Simulation summary

## HfSn₂GeO₈ (Cmmm, #65), (010) surface plane, film 10.0 angstroms in thickness
optB86b-vdW results
ionization energy: 7.27 eV

## CV₂ (P3̄m1, #164), C-site Ge, substitution level 1/9
DFT-r2SCAN results
a-axis length: 2.930 Å
cell parameter along the c axis: 4.534 Å
average distance from the dopant site to its 6 nearest neighbors: 2.268 Å
change in cell volume per atom: 4.472 %

## Nb₂AlSb₃ (P4̄m2, #115), neutral Sb interstitial, 24 atoms/cell
DFT (LDA) results
DOS within ~0.4 eV of EF: 0.395 states/eV per atom

## ZrNi₂Si₃ (C2/m, #12), Si-site Sb (5-fold site), substitution level 1/24
DFT-PBEsol results
DOS within ~0.4 eV of EF: 0.373 states/eV per atom

## MnCo₂ (Cmcm, #63), (001) surface plane, film 7.8 angstroms in thickness
vdW-DF2 results
DOS within ~0.2 eV of EF: 1.598 states/eV per atom
degree of spin polarisation around EF: 1.98 %
largest atomic spin magnetic moment: 1.573 μ_B

## SnGeSe4 (P1)
DFT-r2SCAN results
remark: doubtful
directionally averaged hole effective mass (harmonic mean): 1.244 m_0

## BeZn₂Te₃, (100)-oriented film, t_film ≈ 8 Å, surface ∥ parent {110}_cubic
PBEsol+D3 results
ionization energy: 5.24 eV

## Nb8Mn5Fe3 (Pm-3m)
DFT-PBEsol results
elastic constant C44: 63.17 GPa
highest phonon frequency at q = 0 for the cell used in the calculation: 279.6 1/cm
largest atomic spin magnetic moment: 1.008 μ_B
E_mix (ref. NbMn and NbFe, both Pm3̄m): 9.552 meV/atom
Poisson's ratio (Voigt–Reuss–Hill average): 0.346
longitudinal wave velocity of the polycrystalline aggregate: 6.152 km/s

## ordered InP₀.₂As₀.₈ (Imm2, #44), (010) surface plane, film 10.7 angstroms in thickness
DFT-PBEsol results
electron affinity: 4.18 eV

## ordered RhIn₀.₂Al₀.₈ (P4/mmm, #123), (101) surface plane, film 8.7 angstroms in thickness
DFT (LDA) results
remark: doubtful: it includes the strain energy of another functional's geometry
surface energy γ: 2.81 J/m2

## SrPd2Zn (C2/m), neutral Zn vacancy (site 2 of 2), 36-atom cell
DFT-PBEsol results
DOS within ~0.4 eV of EF: 0.351 states/eV per atom

## InGaSSe (Pmn2₁, #31), (110) surface plane, film 11.8 angstroms in thickness
SCAN+rVV10 results
remark: doubtful: the cells may differ in a second way, such as a distortion that only some of them made, so their differences needn't come from the stated change
electron affinity: 3.81 eV

## disilver dimolybdate (P1̄, #2)
SCAN+rVV10 results
calculated largest spacing between adjacent energy levels near the Fermi level: 1.687 eV
calculated energy separation between the highest filled and lowest empty states: 1.687 eV
measured: band gap = 2.63 eV (diffuse reflectance)

## CuBSSe (I2₁2₁2₁, #24)
DFT-HSE06 results
calculated largest spacing between adjacent energy levels near the Fermi level: 2.585 eV
calculated energy separation between the highest filled and lowest empty states: 2.585 eV

## Zr₄NbCN₄ (R3̄m, #166), neutral Nb-on-Zr antisite (next to 6 N), 30 atoms/cell
AM05 results
DOS within ~0.4 eV of EF: 0.292 states/eV per atom

## Sr₂Cu₃InGe₄ (P4̄m2, #115), In-site Ga, substitution level 1/4
BEEF-vdW results
DOS within ~0.4 eV of EF: 0.329 states/eV per atom

## Pb2Sn2SeTe3 (C2/m), (010) surface, 11.1 Å film
HISS results
ionization energy: 4.66 eV

## Sr3AuSn3 (P-1), neutral Au-on-Sn antisite (next to 2 Sn), 28-atom cell
SOGGA results
DOS within ~0.4 eV of EF: 0.433 states/eV per atom

## rhombohedral molybdenum(IV) sulfide, Mo-site Rh, 14.3% Rh-doped
rVV10 results
calculated energy separation between the highest filled and lowest empty states: 0.000 eV

## LaAu₂ (Imma, #74), (110) surface plane, film 3.9 angstroms in thickness
DFT-HSE06 results
WF: 3.24 eV

## Rb₃AuI₂ (I4/mmm, #139)
DFT-PBEsol results
atomic volume: 46.2 Å^3/atom

## AuAlClBr3, I substituting for Br (site 2 of 3) in a sheet, 1 in 18
DFT-r2SCAN results
remark: doubtful
ionization energy: 6.97 eV

## ordered Mg₀.₅Zn₀.₅Ag (Fm3̄m, #225), Mg-site Cd, substitution level 1/8
DFT-r2SCAN results
a-axis length: 6.433 Å
average distance from the dopant site to its 8 nearest neighbors: 2.811 Å
change in cell volume per atom: 0.531 %

## Sb2S3 (P-1), Ge substituting for Sb (site 3 of 4), 1 in 16
r2SCAN+D3(BJ) results
remark: doubtful: a missing or small moment may come from starting with too little spin, or none
substitution energy: 0.99 eV

## Ta₂Mo (C2/m, #12), (100) surface plane, film 16.0 angstroms in thickness
DFT-r2SCAN results
DOS within ~0.2 eV of EF: 0.992 states/eV per atom

## CaYNi₂As₂ (P3̄m1, #164)
DFT-r2SCAN results
a-axis length: 4.008 Å
cell parameter along the c axis: 8.068 Å

## Rh₄Cu₃NiAl₄ (Amm2, #38)
N12 results
remark: doubtful: this method may have relaxed the cell to another structure than the given one
DOS within ~0.4 eV of EF: 0.523 states/eV per atom
E_mix (ref. RhCuAl and RhNiAl, both Fmmm): 2.025 meV/atom

## YPd₃Au₄ (Immm, #71), (100) surface plane, film 9.9 angstroms in thickness
DFT-PBEsol results
surface energy γ: 1.50 J/m2

## YSeO₃F (P2₁/c, #14), Se-site Ga, substitution level 1/4
DFT-r2SCAN results
calculated largest spacing between adjacent energy levels near the Fermi level: 4.490 eV
calculated energy separation between the highest filled and lowest empty states: 0.099 eV

## Ti₅RuFe₄ (P4/mmm, #123)
DFT-r2SCAN results
DOS within ~0.4 eV of EF: 0.310 states/eV per atom

## BaYZn2Ge2 (P-3m1), (11-20) surface, 6.4 Å film
rev-vdW-DF2 results
calculated E_gap: 0.00 eV

## Mo₂RuAl₅ (P4/mmm, #123)
DFT-r2SCAN results
a-axis length: 3.798 Å
cell parameter along the c axis: 8.199 Å